We ran r2SCAN+rVV10 on LiMnO₄·3H₂O (P6₃mc, no. 186) and found that its average volume per atom is 8.7 Å^3/atom.
When Cl₃Cr (R3̄, no. 148) is calculated with DFT-PBE, the average volume per atom is 26.8 Å^3/atom. As measured, Cl3Cr (P3212) has a volume of 22.60 Å³/atom (diffraction).
We ran r2SCAN+U on olivine GeMn₂O₄ and found that its average volume per atom is 12.2 Å^3/atom.
We ran r2SCAN+rVV10 on RhTe (P63/mmc) and found that its average volume per atom is 19.7 Å^3/atom. Experiment gives it a volume of 19.51 Å³/atom (diffraction).
When Ba₂O₆PoTi (R3, no. 146) is calculated with hybrid DFT (HSE06), the average volume per atom is 15.1 Å^3/atom.
We ran r2SCAN+rVV10 on Cl₆Cs₂CuIn (Cmcm, no. 63) and found that its average volume per atom is 26.4 Å^3/atom.
We ran DFT (r2SCAN) on La5Sb2As2Te (P63/mmc) (no spin) and found that its average volume per atom is 33.0 Å^3/atom.
When CaMg2 (P6/mmm) (no spin) is calculated with DFT-PBE, the average volume per atom is 29.0 Å^3/atom. In the lab, CaMg2 (P63/mmc) shows a volume of 28.62 Å³/atom (diffraction).
When Hf₂Ni₂Sn (Immm, no. 71) is calculated with DFT (r2SCAN), the average volume per atom is 16.9 Å^3/atom.
We ran r2SCAN+rVV10 on NiNbTe2 (Pmna) and found that its average volume per atom is 22.8 Å^3/atom.
We ran DFT-PBE on LaAuTe (P63/mmc) and found that its average volume per atom is 28.4 Å^3/atom.
When CrSeCl (P213) is calculated with DFT-PBE, the average volume per atom is 19.6 Å^3/atom.